Computed values

r²SCAN predicts that LuMgBC2 in C2/m, No. 12 has a calculated bandgap of 0.72 eV. Experiment gives MoTe2 (2H, P63/mmc) a band gap of 1.0 eV. r2SCAN+rVV10 gives MoTe2 in P31m a calculated bandgap of 0.00 eV.